Compound; Symmetry; System; Theory; Remark; Result; experiment
Ti2S; P-3m1; -; r2SCAN+SOC; doubtful; average vF 2.260 10⁵ m/s; -
tetragonal Mg₂SiGeSb₄; I4̄; -; r2SCAN; -; mean atomic volume 31 Å³ per atom; -
Sc3Al2N5; R-3m; +1% biaxial strain in the (0001) plane; CHGNet 0.3.0+D3(BJ) (machine-learned potential); -; lowest Γ-point phonon frequency excluding acoustic modes (imaginary reported as negative) 102.0 cm⁻¹; -
BaAg2Sn2; I4/mmm; +1.5% biaxial strain in the (100) plane; HSE06; -; mean atomic volume 28 Å³ per atom; unstrained BaAg2Sn2 (I4/mmm): volume 26.26 Å³/atom (diffraction)
rhombohedral MgSn₂; R32; using the MgIn₂ cell parameters; r2SCAN; doubtful; "density of states within about 0.2 eV of the Fermi energy 0.442 states/eV per atom; c-axis Drude plasma frequency 6.662 eV; c-axis resistivity–mean free path product 11.02 10⁻¹⁶ Ω m²"; -
Ni2SnGe3; Pn-3m; -; HSE06; -; "Γ-point frequency of the computational cell's topmost phonon branch 256.4 cm⁻¹; energy relative to the composition-weighted average of NiSn₂ and NiGe₂ in their Fm3̄m forms 42.73 meV/atom"; -
rhombohedral Y₂AgC; R3̄m; -; PBEsol; -; "density of states within about 0.2 eV of the Fermi energy 0.904 states/eV per atom; average vF 2.948 10⁵ m/s; isotropic shear modulus μ (Hill approximation) 35.39 GPa; E_VRH 92.39 GPa; elastic modulus C11 134.3 GPa; elastic modulus C12 46.67 GPa"; -
tetragonal ScCu₄ZnAl₂; P4/mmm; -; HSE06; -; density of states within about 0.2 eV of the Fermi energy 0.273 states/eV per atom; -
cubic CaSrSi; F4̄3m; -; PBEsol+D3(BJ)+SOC; -; electron effective mass 0.47 m₀; -
trigonal Ba₃Ga₃Ge₂SbO₁₄; P321; -; SG4; -; calculated band-gap energy 3.2 eV; -
Mg3Ga2O6; R3m; -1.6% biaxial strain in the (0001) plane; r2SCAN; -; "lowest Γ-point phonon frequency excluding acoustic modes (imaginary reported as negative) 63.62 cm⁻¹; one-third of the trace of the high-frequency dielectric tensor 3.287; direction-averaged n(0) 1.813; ne − no -0.044"; -
rhombohedral NiTe; R3̄m; -2% [11̄00] uniaxial strain; r2SCAN+D3(BJ); -; "density of states within about 0.2 eV of the Fermi energy 0.648 states/eV per atom; average vF 5.199 10⁵ m/s; E(ε) − E(0) 2.085 meV/atom; uniaxial stress (+ tensile, − compressive) -1.610 GPa"; -
hexagonal TaZrCGe; P6̄m2; -; MACE-MPA-0 (machine-learned potential); -; E_f -0.7 eV atom⁻¹; -
SbAsN6; R3; +0.5% uniaxial strain along [11-20]; PBEsol; -; lowest Γ-point phonon frequency excluding acoustic modes (imaginary reported as negative) 121.2 cm⁻¹; -
rhombohedral CaCd₂ZnTe₄; R3m; -; LDA; -; calculated direct gap Eg,dir 0.641 eV; -
rhombohedral GeSb₂Se₂Te₂; R3̄m; under biaxial strain of -1% in the (101̄0) plane; r2SCAN; without LO-TO splitting; highest optical phonon frequency at Γ 177 cm⁻¹; -
CsRbNaP; P63mc; -; rSCAN; -; energy relative to the composition-weighted average of Rb₂NaP and Cs₂NaP in their P63/mmc forms 7.394 meV/atom; -
rhombohedral CsAgCl₂; R3̄m; -; PBEsol; -; lowest Γ-point phonon frequency excluding acoustic modes (imaginary reported as negative) 52.70 cm⁻¹; -
tetragonal MgZr₆Al; P4/mmm; -; EAM (force field); without LO-TO splitting; highest optical phonon frequency at Γ 293 cm⁻¹; -
Fe3Se; Cmcm; -; HSEsol; -; calculated band-gap energy 0.0 eV; -
TlCdInI5Br; P1; -; MACE-MPA-0 (machine-learned potential); -; E_f -0.8 eV atom⁻¹; -
orthorhombic Ba₂SrO₃; Immm; -3% [010] uniaxial strain; TASK; -; calculated direct gap Eg,dir 3.299 eV; -
hexagonal NaCdP; P6₃/mmc; -; r2SCAN; -; hole effective mass (harmonic mean over directions) 0.143 m₀; -
monoclinic Sn₃Se₂Te; P2₁/m; using the Pb₃Se₂Te cell parameters; GW (G₀W₀@r2SCAN); -; calculated band-gap energy 0.5 eV; -
PtAlSi; F-43m; -; vdW-DF-cx; -; calculated band-gap energy 0.0 eV; -
cubic LiTaIrAl; F4̄3m; P = 8 GPa; PBEsol; -; mean atomic volume 14 Å³ per atom; -
half-Heusler TiPtGe; -; under biaxial strain of +1.6% in the (001) plane; GW (G₀W₀@PBE); -; calculated band-gap energy 1.2 eV; -
ZrNb2W3; P4/mmm; -; HISS; -; "elastic modulus C33 348.4 GPa; elastic modulus C44 35.49 GPa; ν (Hill average) 0.407; longitudinal wave speed cL in a polycrystal 4.621 km s⁻¹; vt (polycrystal) 1.833 km s⁻¹; Debye temperature from elastic constants 238.8 K"; -
monoclinic ZnN₂F₂; C2/m; -; HSE06+D3(BJ); -; mean atomic volume 14 Å³ per atom; -
TiPtNiZn; I-4m2; -0.75% uniaxial strain along [100]; LDA; doubtful: the average over energy may be far from the value at the Fermi level itself, and can even change the other way; density of states within about 0.2 eV of the Fermi energy 0.684 states/eV per atom; -
monoclinic IrPtAl₄; C2/m; -; MS0; -; E_f -0.8 eV atom⁻¹; -
hexagonal CsNbS₂; P6̄m2; -; GW (G₀W₀@HSE06); -; calculated band-gap energy 0.7 eV; -